LaCuO2 in Pnnm was studied in PBE, where its net moment equals 0.00 μB/atom.
Rb3LuBr6 in R3 was studied in r2SCAN0, where its volume equals 40.5 Å³/atom.
K4HgP2 in R-3m was studied in HSE06, where its volume equals 36.2 Å³/atom. In experiments on it, the volume is 35.78 Å³/atom (diffraction).
Within HSE06, RbMgH3 in Pm-3m is found to have a theoretical band gap of 3.24 eV.